| Crystal | Symmetry | System | Functional | Remark | Result | observed |
|---|---|---|---|---|---|---|
| (110)-oriented TaRu₃Al₂ surface | P4/mmm | 8.7 Å thick | HSE06 | doubtful | near-Fermi-level density of states (DOS, window half-width ≈ 0.2 eV) 0.433 states/eV per atom | - |
| (001)-oriented ScNi₄As₂ surface | P4₂/mnm | 9.3 Å thick | PET-MAD-S 1.6 (machine-learned potential) | - | E_surf 1.73 J m-2 | - |
| Ca₂Rh₆B | Fm3̄m | - | r²SCAN | - | ΔE_f -0.37 eV/atom | - |
| Cu₉Zn₂Ge | P4/mmm | neutral Ge on the Cu site (site 3 of 4), 48-atom supercell, elemental reference states | PBEsol | - | E_form 0.29 eV | - |
| 4M-yttrium fluoroselenide | - | Sb-on-Se substitution (site 4 of 4), substitution level 1/16 | PBE0 | doubtful: the run may have ended in a false, metastable or unconverged electronic or spin state | theoretical maximum gap around the Fermi energy 1.660 eV; theoretical gap between the highest occupied and lowest unoccupied levels 0.326 eV | - |
| BaSrCdAs₂ | Cmc2₁ | - | PBEsol | without LO-TO splitting | ω_max(Γ) 175 1/cm | - |
| BaZrN2 | P4/nmm | - | GW (G0W0 from r²SCAN) | - | theoretical bandgap 2.02 eV | band gap 1.97 eV (polycrystal, optical absorption edge) |
| Ta2AgCuAl2 | Pm | W substituting for Ta (next to 2 Ag, 7 Al, 3 Cu and 4 Ta), 1 in 12 | HSE06 | doubtful: it includes the strain energy of another functional's geometry | ΔE_sub 0.74 eV | - |
| (110)-oriented Ta₅Fe surface | P4/mmm | 9.0 Å thick | AM05 | - | near-Fermi-level density of states (DOS, window half-width ≈ 0.2 eV) 1.094 states/eV per atom; spin polarization near the Fermi level 0.87 %; largest local magnetic moment (spin contribution) 1.032 Bohr magnetons | - |
| Sc₅Ge₃ | P6₃/mcm | W-on-Sc substitution (8-fold site), substitution level 1/20 | r²SCAN | - | ΔE_sub 2.03 eV | - |
| Fe₂B₃ | P6₃/mmc | - | r²SCAN | - | near-Fermi-level density of states (DOS, window half-width ≈ 0.4 eV) 0.335 states/eV per atom | - |
| Hf3Zr3VBi2 | P31m | Ti substituting for Zr, 1 in 9 | r²SCAN | - | unit-cell parameter a 7.791 angstrom; c 3.795 angstrom; average distance from the impurity site to the 13 nearest atoms 3.275 angstrom; lattice volume change on a per-atom basis -0.660 % | - |